{"formula": "MnCu2Sn", "sg": "I4/mmm", "xc": "PBEsol", "remark": "not the ground state", "density of states within about 0.4 eV of the Fermi level [states/eV per atom]": 0.469, "largest spin moment on one atom [μB]": 3.358, "magnetocrystalline anisotropy (positive for an easy axis) [meV/atom]": 0.056, "magnetocrystalline anisotropy per volume (positive for an easy axis) [MJ/m³]": 0.625, "orbital moment of the most magnetic element [μB]": 0.025, "measured": "MnCu2Sn (Heusler, Fm-3m): ordered moment 4.1 μB (for Mn)"}
{"formula": "AgAl₄CoNiPt", "sg": "Pmmm, No. 47", "xc": "HSE12s", "remark": "doubtful: it relaxed to a cell whose proportions differ from the given one's by over 8%", "net magnetic moment [μB/atom]": 0.24}
{"formula": "MoNb₂Se₈W", "sg": "Pmm2, No. 25", "xc": "rev-vdW-DF2", "formation energy [eV/atom]": -0.72}
{"formula": "Al₅Mn₂TaTi", "sg": "Cm, No. 8", "xc": "PBEsol", "volume [Å³/atom]": 14.3}
{"formula": "TaNbP2", "sg": "Pc", "xc": "PET-MAD-S 1.6 (machine-learned potential)", "formation energy [eV/atom]": -1.06}
{"formula": "CaCd₄Sr₅", "sg": "P4/mmm, No. 123", "xc": "SevenNet-0 (machine-learned potential)", "volume [Å³/atom]": 36.9}
{"formula": "AgAuPt₆", "sg": "P4/mmm, No. 123", "case": "+1.5% biaxial strain in the (001) plane", "xc": "EAM (force field)", "energy relative to the unstrained cell [meV/atom]": 3.812, "mean in-plane stress, positive in tension [GPa]": 2.550}
{"formula": "Fe₃Ir₂Ni₆Pd", "sg": "Pmm2, No. 25", "case": "on the lattice of Fe3Co2PdNi6", "xc": "HSE12s", "remark": "doubtful: it relaxed to a cell whose proportions differ from the given one's by over 8%", "net magnetic moment [μB/atom]": 1.52}
{"formula": "RuPd5", "sg": "C2/m", "case": "+1.6% uniaxial strain along [100], other dimensions held", "xc": "PBEsol", "computed band gap [eV]": 0.00}
{"formula": "AuPd₂Sn", "sg": "Pmmm, No. 47", "xc": "LDA", "density of states within about 0.4 eV of the Fermi level [states/eV per atom]": 0.518}
{"formula": "CdSc₂Zr", "sg": "P4/mmm, No. 123", "xc": "SevenNet-l3i5 (machine-learned potential)", "formation energy [eV/atom]": -0.13}
{"formula": "Zr2Nb3Cr", "sg": "R-3m", "xc": "OFR2", "remark": "doubtful: it includes the strain energy of another functional's geometry", "formation energy [eV/atom]": 0.07}
{"formula": "CoAg", "sg": "P21/m", "xc": "HISS", "remark": "doubtful: it relaxed to a cell whose proportions differ from the given one's by over 8%", "lowest optical phonon at the zone centre (negative if imaginary) [cm⁻¹]": 68.69}
{"formula": "RbCaSbBr6", "sg": "P-31c", "xc": "HSE06", "computed band gap [eV]": 4.05}
{"formula": "Be₂Se₅Zn₃", "sg": "R3m, No. 160", "xc": "r2SCAN+D4", "hole mass (harmonic mean over directions) [m_e]": 0.380}
{"formula": "CoPdPt₂", "sg": "P4/mmm, No. 123", "case": "on the lattice of CoPt2Ni", "xc": "PBEsol+DMFT", "largest lasting moment of a d shell in the paramagnet [μB]": 0.988, "largest instantaneous moment of a d shell [μB]": 1.665, "mass enhancement of the quasiparticles": 1.849}
{"formula": "Ge₇Y₃", "sg": "Cmmm, No. 65", "case": "+2.4% biaxial strain in the (001) plane", "xc": "r2SCAN", "density of states within about 0.2 eV of the Fermi level [states/eV per atom]": 0.359, "energy relative to the unstrained cell [meV/atom]": 9.352, "mean in-plane stress, positive in tension [GPa]": 2.839}
{"formula": "F₅MgV", "sg": "C2/c, No. 15", "xc": "PBEsol+DMFT", "largest lasting moment of a d shell in the paramagnet [μB]": 1.963, "largest instantaneous moment of a d shell [μB]": 2.068}
{"formula": "AlAuPtSc", "sg": "F4̄3m, No. 216", "xc": "PBEsol", "bulk modulus [GPa]": 151}
{"formula": "Co₂Fe₅Ni", "sg": "R3m, No. 160", "case": "+1.2% biaxial strain in the (0001) plane", "xc": "PET-OMat-S (machine-learned potential)", "volume [Å³/atom]": 11.6}
{"formula": "H₂Mg₂O₃", "sg": "P3̄m1, No. 164", "xc": "BEEF-vdW", "bulk modulus [GPa]": 45}
{"formula": "PbTi2SnO6", "sg": "Fm-3m", "xc": "HSE06", "computed band gap [eV]": 2.26}
{"formula": "Ag₂Al₉Cu₄", "sg": "C2/m, No. 12", "xc": "WC", "remark": "doubtful: it includes the strain energy of another functional's geometry", "energy relative to the C2 order [meV/atom]": 3.215}
{"formula": "Cl₂CrF", "sg": "Immm, No. 71", "case": "+2% biaxial strain in the (001) plane", "xc": "r2SCAN+rVV10+SOC", "largest spin moment on one atom [μB]": 2.921, "largest orbital moment on one atom, in size [μB]": 0.023}
{"formula": "GeSnV", "sg": "P3₁12, No. 151", "xc": "MS1", "net magnetic moment [μB/atom]": 0.32}
{"formula": "Ba₃Nb₂O₉Ti", "sg": "P3̄m1, No. 164", "case": "at 10 GPa", "xc": "PBEsol+DMFT", "largest lasting moment of a d shell in the paramagnet [μB]": 0.182, "largest instantaneous moment of a d shell [μB]": 1.457, "mass enhancement of the quasiparticles": 1.220}
{"formula": "RbMg4As3", "sg": "P4/mmm", "xc": "LDA", "hole mass (harmonic mean over directions) [m_e]": 0.604}
{"formula": "NpPd2Si2", "sg": "I4/mmm", "xc": "r2SCAN", "remark": "not the ground state", "volume [Å³/atom]": 17.3}
{"formula": "C₅FeO₅", "sg": "C2/c, No. 15", "xc": "HSE06+D3", "shortest distance from C to its first shell of neighbours [Å]": 1.141, "longest distance from C to its first shell of neighbours [Å]": 1.147}
{"formula": "Pb₄SSe₂Te", "sg": "C2/m, No. 12", "case": "+1.5% biaxial strain in the (001) plane, other dimensions held", "xc": "GFN1-xTB (tight binding)", "energy relative to the unstrained cell [meV/atom]": 9.133, "mean in-plane stress, positive in tension [GPa]": 3.628}
{"formula": "AgAlSe₂ (silver aluminum diselenide)", "sg": "P4₂/m, No. 84", "xc": "HSE06", "computed band gap [eV]": 3.61, "measured": "AgAlSe2 (I-42d): band gap 2.55 eV"}
{"formula": "AlCdNi₂", "sg": "P4/mmm, No. 123", "xc": "LDA", "volume [Å³/atom]": 12.7}